Experiment gives unstrained MoP (P-6m2) a density of 7.271 g/cm³ (X-ray). Experiment gives unstrained MoP (hexagonal, P-6m2) a = 3.222, c = 3.191 Å. PBEsol gives hexagonal molybdenum phosphide (uniaxially strained by -0.8% along [0001]) an a-axis lattice constant of 3.215 Å, a length of lattice vector c of 3.147 Å, a crystallographic density D_x of 7.480 g/cm³, a nearest-neighbor distance averaged over all atoms of 2.434 Å, a minimum distance from P to its nearest neighbors of 2.434 Å and a maximum distance from P to its first-shell neighbors of 2.434 Å.
Experiment gives PbSe (Fm-3m) a = 6.15 Å (NaCl type) and a density of 8.1 g/cm³ (clausthalite, cubic, single crystal). PBEsol gives rock-salt lead selenide an a-axis lattice constant of 6.104 Å, a crystallographic density D_x of 8.359 g/cm³ and a nearest-neighbor distance averaged over all atoms of 3.052 Å.
PBEsol predicts that hexagonal NbWCo6 [P-6m2] has an a-axis lattice constant of 5.070 Å, a length of lattice vector c of 4.067 Å, a crystallographic density D_x of 11.56 g/cm³ and a nearest-neighbor distance averaged over all atoms of 2.455 Å.
PBEsol gives hexagonal Ta2NbN3 [P-62m] an a-axis lattice constant of 5.184 Å, a length of lattice vector c of 2.890 Å, a crystallographic density D_x of 12.27 g/cm³ and a nearest-neighbor distance averaged over all atoms of 2.083 Å.
In experiments on unstrained MgCO3 (magnesite, R-3c), a = 4.633, c = 15.013 Å (single crystal, natural crystal) and the density is 3.04 g/cm³. PBEsol predicts that magnesite (MgCO3) [R-3c] (+0.5% biaxial strain in the (0001) plane) has an a-axis lattice constant of 4.672 Å, a length of lattice vector c of 14.82 Å, a crystallographic density D_x of 2.998 g/cm³, a nearest-neighbor distance averaged over all atoms of 1.456 Å, a minimum distance from C to its nearest neighbors of 1.294 Å and a maximum distance from C to its first-shell neighbors of 1.294 Å.
Experiment gives BeO (wurtzite, P63mc) at ambient pressure a = 2.698, c = 4.379 Å and a density of 3.03 g/cm³. PBEsol gives wurtzite beryllium oxide (pressure: 10 GPa) an a-axis lattice constant of 2.657 Å, a length of lattice vector c of 4.315 Å, a crystallographic density D_x of 3.148 g/cm³, a nearest-neighbor distance averaged over all atoms of 1.622 Å, a minimum distance from Be to its nearest neighbors of 1.622 Å and a maximum distance from Be to its first-shell neighbors of 1.629 Å.
Experiment gives unstrained SiO2 (amorphous, fused quartz glass) a density of 2.2 g/cm³ (293 K). Experiment gives unstrained SiO2 (β-cristobalite, I-42d) a = 5.07, c = 7.17 Å. r²SCAN predicts that beta-cristobalite silica [I-42d] (biaxially strained by +2.25% in the (001) plane) has an a-axis lattice constant of 5.076 Å, a length of lattice vector c of 7.267 Å, a crystallographic density D_x of 2.131 g/cm³, a nearest-neighbor distance averaged over all atoms of 1.612 Å, a minimum distance from Si to its nearest neighbors of 1.612 Å and a maximum distance from Si to its first-shell neighbors of 1.612 Å.
In experiments on LaCo2B2 (I4/mmm), a = 3.61, c = 10.2 Å (ThCr2Si2 type, polycrystal, powder X-ray diffraction). PBEsol gives tetragonal LaCo2B2 [I4/mmm] an a-axis lattice constant of 3.557 Å, a length of lattice vector c of 10.13 Å, a crystallographic density D_x of 7.209 g/cm³, a nearest-neighbor distance averaged over all atoms of 2.182 Å, a minimum distance from La to its nearest neighbors of 3.027 Å and a maximum distance from La to its first-shell neighbors of 3.557 Å.
In experiments on CdTe (F-43m), the density is 5.86 g/cm³ (300 K). PBEsol gives orthorhombic CdTe (cadmium telluride) [Cmc21] an a-axis lattice constant of 4.588 Å, a b lattice parameter of 7.937 Å, a length of lattice vector c of 7.520 Å, a crystallographic density D_x of 5.821 g/cm³, a nearest-neighbor distance averaged over all atoms of 2.811 Å and a Cd–neighbour distance averaged over the 4 closest atoms of 2.812 Å.
Experimentally, CaMgC2O6 (dolomite, R-3) at ambient pressure has a density of 2.9 g/cm³ (specific gravity). Experimentally, CaMgC2O6 (R-3) at ambient pressure has a = 4.811, c = 16.047 Å (diffraction). PBEsol gives dolomite CaMgC2O6 [R-3] (at 6 GPa) an a-axis lattice constant of 4.767 Å, a length of lattice vector c of 15.29 Å, a crystallographic density D_x of 3.053 g/cm³, a nearest-neighbor distance averaged over all atoms of 1.466 Å, a minimum distance from Ca to its nearest neighbors of 2.318 Å and a maximum distance from Ca to its first-shell neighbors of 2.318 Å.
As measured, PbF2 (Fm-3m) has a = 5.93 Å (CaF2 type (C1), phase stable above 200 C) and a density of 7.75 g/cm³ (cubic). PBEsol gives cubic lead fluoride an a-axis lattice constant of 5.893 Å, a crystallographic density D_x of 7.959 g/cm³ and a nearest-neighbor distance averaged over all atoms of 2.552 Å.
PBEsol predicts that rhombohedral ordered Mg0.5Zn0.5O [R-3m] has an a-axis lattice constant of 3.006 Å, a length of lattice vector c of 14.62 Å, a crystallographic density D_x of 5.300 g/cm³, a nearest-neighbor distance averaged over all atoms of 2.111 Å, a minimum distance from O to its nearest neighbors of 2.102 Å and a maximum distance from O to its first-shell neighbors of 2.139 Å.
PBEsol gives TaMo2 [P-3m1] an a-axis lattice constant of 4.466 Å, a length of lattice vector c of 2.777 Å, a crystallographic density D_x of 12.91 g/cm³ and a nearest-neighbor distance averaged over all atoms of 2.732 Å.
Measurements on unstrained InP (F-43m) find a density of 4.79 g/cm³ (300 K). Measurements on unstrained InP (cubic, F-43m) find a = 5.87 Å (single crystal). PBEsol gives zinc-blende InP [F-43m] (+0.75% biaxial strain in the (111) plane) an a-axis lattice constant of 5.894 Å, a crystallographic density D_x of 4.729 g/cm³, a nearest-neighbor distance averaged over all atoms of 2.546 Å, a minimum distance from In to its nearest neighbors of 2.546 Å, a maximum distance from In to its first-shell neighbors of 2.555 Å and a strain perpendicular to the (111) plane of -0.450 %.
In experiments on Ag (P63/mmc), a = 2.886, c = 10 Å (diffraction). In experiments on Ag (Fm-3m), the density is 10.5 g/cm³ (pure). PBEsol gives 4H-silver [P63/mmc] an a-axis lattice constant of 2.854 Å, a length of lattice vector c of 9.447 Å, a crystallographic density D_x of 10.75 g/cm³ and a nearest-neighbor distance averaged over all atoms of 2.854 Å.
Measurements on ScAuGe (P63mc) find a = 4.308, c = 6.846 Å (diffraction). PBEsol predicts that hexagonal ScAuGe [P63mc] has an a-axis lattice constant of 4.310 Å, a length of lattice vector c of 6.785 Å, a crystallographic density D_x of 9.568 g/cm³, a nearest-neighbor distance averaged over all atoms of 2.659 Å, a minimum distance from Au to its nearest neighbors of 2.576 Å and a maximum distance from Au to its first-shell neighbors of 2.826 Å.
As measured, Y2C (R-3m) has a = 3.617, c = 17.96 Å (anti-CdCl2 type). PBEsol gives rhombohedral Y2C (diyttrium carbide) [R-3m] an a-axis lattice constant of 3.562 Å, a length of lattice vector c of 18.27 Å, a crystallographic density D_x of 4.710 g/cm³ and a nearest-neighbor distance averaged over all atoms of 2.453 Å.
In experiments on LiNbO3 (R3c), a = 5.148, c = 13.848 Å (powder XRD) and the density is 4.65 g/cm³ (single crystal, 298 K). PBEsol gives ferroelectric lithium niobate [R3c] an a-axis lattice constant of 5.132 Å, a length of lattice vector c of 13.82 Å, a crystallographic density D_x of 4.672 g/cm³ and a nearest-neighbor distance averaged over all atoms of 1.916 Å.
PBEsol predicts that rhombohedral ordered In0.5Al0.5N [R3m] has an a-axis lattice constant of 3.298 Å, a length of lattice vector c of 16.37 Å, a crystallographic density D_x of 5.485 g/cm³ and a nearest-neighbor distance averaged over all atoms of 1.951 Å.
In the lab, unstrained In (face-centred tetragonal, I4/mmm) shows a density of 7.31 g/cm³ (293 K). In the lab, unstrained In (tetragonal, I4/mmm) shows a = 3.252, c = 4.946 Å (299 K). PBEsol gives body-centered tetragonal indium (biaxially strained by +1% in the (110) plane) an a-axis lattice constant of 3.355 Å, a length of lattice vector c of 4.536 Å, a crystallographic density D_x of 7.471 g/cm³, a nearest-neighbor distance averaged over all atoms of 3.254 Å, a minimum distance from In to its nearest neighbors of 3.254 Å and a maximum distance from In to its first-shell neighbors of 3.355 Å.
Measurements on Rh (fcc, Fm-3m) at ambient pressure find a = 3.804 Å (298 K) and a density of 12.4 g/cm³ (293 K). PBEsol predicts that Rh (rhodium) (pressure: 5 GPa) has an a-axis lattice constant of 3.763 Å, a crystallographic density D_x of 12.83 g/cm³, a nearest-neighbor distance averaged over all atoms of 2.661 Å, a minimum distance from Rh to its nearest neighbors of 2.661 Å, a maximum distance from Rh to its first-shell neighbors of 2.661 Å and a (V − V_0)/V_0 of -1.602 %.
PBEsol predicts that trigonal GaAl2P2As [P3m1] (biaxially strained by +3% in the (0001) plane) has an a-axis lattice constant of 4.029 Å, a length of lattice vector c of 9.436 Å, a crystallographic density D_x of 3.262 g/cm³, a nearest-neighbor distance averaged over all atoms of 2.395 Å, a minimum distance from Al to its nearest neighbors of 2.367 Å and a maximum distance from Al to its first-shell neighbors of 2.463 Å.
In the lab, C (diamond, Fd-3m) at ambient pressure shows a = 3.567 Å (natural diamond) and a density of 3.51 g/cm³ (type IIa). PBEsol gives cubic diamond (carbon) (pressure: 12 GPa) an a-axis lattice constant of 3.524 Å, a crystallographic density D_x of 3.647 g/cm³, a nearest-neighbor distance averaged over all atoms of 1.526 Å, a minimum distance from C to its nearest neighbors of 1.526 Å, a maximum distance from C to its first-shell neighbors of 1.526 Å and a (V − V_0)/V_0 of -2.516 %.
PBEsol predicts that orthorhombic ordered Sn0.5Ge0.5O2 [Cmmm] has an a-axis lattice constant of 6.449 Å, a b lattice parameter of 6.561 Å, a length of lattice vector c of 3.061 Å, a crystallographic density D_x of 6.548 g/cm³ and a nearest-neighbor distance averaged over all atoms of 1.928 Å.
PBEsol gives tetragonal GaBAs2 [P-4m2] (biaxially strained by -2% in the (001) plane) an a-axis lattice constant of 3.582 Å, a length of lattice vector c of 5.458 Å, a crystallographic density D_x of 5.461 g/cm³, a nearest-neighbor distance averaged over all atoms of 2.192 Å, a minimum distance from B to its nearest neighbors of 2.126 Å and a maximum distance from B to its first-shell neighbors of 2.126 Å.
When BeTe (sphalerite, F-43m) at ambient pressure is measured, a = 5.626 Å (298 K). When BeTe (zincblende, F-43m) at ambient pressure is measured, the density is 5.09 g/cm³ (calculated density). PBEsol predicts that BeTe [F-43m] (at 2 GPa) has an a-axis lattice constant of 5.554 Å, a crystallographic density D_x of 5.296 g/cm³, a nearest-neighbor distance averaged over all atoms of 2.405 Å, a minimum distance from Be to its nearest neighbors of 2.405 Å, a maximum distance from Be to its first-shell neighbors of 2.405 Å and a (V − V_0)/V_0 of -3.068 %.
In the lab, TiO2 (anatase, I41/amd) at ambient pressure shows a = 3.78, c = 9.49 Å and a density of 3.9 g/cm³. PBEsol gives anatase TiO2 [I41/amd] (at 3 GPa) an a-axis lattice constant of 3.765 Å, a length of lattice vector c of 9.451 Å, a crystallographic density D_x of 3.960 g/cm³, a nearest-neighbor distance averaged over all atoms of 1.922 Å, a minimum distance from O to its nearest neighbors of 1.922 Å and a maximum distance from O to its first-shell neighbors of 1.975 Å.
When unstrained ZnO (P63mc) is measured, a = 3.25, c = 5.21 Å. When unstrained ZnO (zincite, P63mc) is measured, the density is 5.68 g/cm³ (specific gravity). PBEsol predicts that ZnO (zinc oxide) (biaxially strained by -0.5% in the (0001) plane) has an a-axis lattice constant of 3.215 Å, a length of lattice vector c of 5.242 Å, a crystallographic density D_x of 5.759 g/cm³, a nearest-neighbor distance averaged over all atoms of 1.966 Å, a minimum distance from O to its nearest neighbors of 1.966 Å and a maximum distance from O to its first-shell neighbors of 1.973 Å.
r²SCAN gives rhombohedral SrHgO2 [R-3m] an a-axis lattice constant of 3.840 Å, a length of lattice vector c of 19.18 Å, a crystallographic density D_x of 6.514 g/cm³, a nearest-neighbor distance averaged over all atoms of 2.119 Å, a minimum distance from Sr to its nearest neighbors of 2.527 Å and a maximum distance from Sr to its first-shell neighbors of 2.527 Å.
Experiment gives MgO (face-centred cubic, Fm-3m) at ambient pressure a = 4.213 Å. Experiment gives MgO (periclase, cubic, Fm-3m) at ambient pressure a density of 3.6 g/cm³. PBEsol predicts that MgO (magnesium oxide) (pressure: 6 GPa) has an a-axis lattice constant of 4.167 Å, a crystallographic density D_x of 3.700 g/cm³, a nearest-neighbor distance averaged over all atoms of 2.083 Å, a minimum distance from Mg to its nearest neighbors of 2.083 Å, a maximum distance from Mg to its first-shell neighbors of 2.083 Å and a (V − V_0)/V_0 of -3.480 %.
PBEsol gives trigonal HfSiC2 [P3m1] (biaxially strained by +0.8% in the (0001) plane) an a-axis lattice constant of 3.392 Å, a length of lattice vector c of 5.271 Å, a crystallographic density D_x of 7.292 g/cm³, a nearest-neighbor distance averaged over all atoms of 1.948 Å, a minimum distance from C to its nearest neighbors of 1.847 Å and a maximum distance from C to its first-shell neighbors of 2.233 Å.
In the lab, unstrained NaRhO2 (R-3m) shows a = 3.097, c = 15.527 Å (diffraction). PBEsol predicts that O3-NaRhO2 [R-3m] (biaxially strained by +3% in the (0001) plane) has an a-axis lattice constant of 3.220 Å, a length of lattice vector c of 14.88 Å, a crystallographic density D_x of 5.886 g/cm³, a nearest-neighbor distance averaged over all atoms of 2.167 Å, a minimum distance from O to its nearest neighbors of 2.085 Å and a maximum distance from O to its first-shell neighbors of 2.085 Å.